First-principles data

[PW91] niobium monoarsenide (NbAs) (space group P63mc, hexagonal): theoretical band gap = 0.00 eV [expt.: NbAs (I41md): band gap 0 eV (a metal, no gap)]
[GGA-PBEsol] Li2InSb (space group P4/mmm, tetragonal), (001) biaxial strain, ε = +1.6% (remark: doubtful: the k-mesh, or the interpolation on it, may be too coarse): lattice parameter c = 6.927 Å, theoretical density = 5.141 g/cm^3, average nearest-neighbor distance ⟨dNN⟩ = 2.964 Å, minimum distance from Sb to its nearest neighbors = 2.954 Å, distance from Sb to its farthest first-shell neighbor = 2.954 Å, out-of-plane strain normal to (001) = -1.001 %
[PET-OMAD-S (machine-learned potential)] HfZrTiN3 (space group P-6m2), +0.5% biaxial strain in the (0001) plane: average volume per atom = 10.9 Å^3/atom
[GGA-PBEsol] HfSSe, two-dimensional crystal: conduction band minimum below the vacuum level = 5.08 eV
[DFT-LDA] Heusler FeCo2In, under 9 GPa (remark: doubtful): DOS near EF (about ±0.2 eV) = 0.322 states/eV per atom, DOS spin polarization near EF = 22.30 %
[DFT-LDA] WTi3Se2Te6 (space group P3m1, trigonal) (remark: doubtful: it includes the strain energy of another functional's geometry): formation enthalpy = -0.57 eV/atom
[GGA-PBEsol] barium zinc fluoride (BaZnF4) (space group Cmc21, orthorhombic), +1% [100] uniaxial strain, lateral dimensions fixed: E(ε) − E(0) = 0.612 meV per atom, longitudinal stress in uniaxial tension (+) or compression (−) = 1.320 GPa
[PET-OMat-S (machine-learned potential)] Cs2PbGeI6 (space group P4/mmm, tetragonal): lowest optical phonon frequency at Γ (imaginary shown as negative) = -117.8 cm^-1